First-principles data

Crystal; Method; Volume [Å^3/atom]; observed
rocksalt SrO; DFT-HSE06; 17.1; volume 17.18 Å³/atom (diffraction)